Simulation summary

## rutile NbO2 in P42/mnm, at 8 GPa
r2SCAN results
mean atomic volume: 11.4 Å³ per atom
measured: NbO2 (I41/a) at ambient pressure: volume = 11.68 Å³/atom (diffraction)

## ordered W0.5Mo0.5 in #67, under 3 GPa
vdW-DF-cx results
mean atomic volume: 15.6 Å³ per atom

## ordered Ga0.8Al0.2P in #82
GFN1-xTB (tight binding) results
mean atomic volume: 22.3 Å³ per atom

## Zr4CBi4 in #139
LDA results
mean atomic volume: 30.8 Å³ per atom

## BaAl2HfO6 in Imm2
PBEsol results
mean atomic volume: 10.8 Å³ per atom

## AlGaO3 in #8, uniaxial strain ε = -1% along [001]
PET-MAD-S 1.6 (machine-learned potential) results
mean atomic volume: 9.9 Å³ per atom

## Na8MnP4 in Fd-3m
PBE results
mean atomic volume: 22.9 Å³ per atom

## Ta2ZrHfO8 in #115
PBE results
mean atomic volume: 11.0 Å³ per atom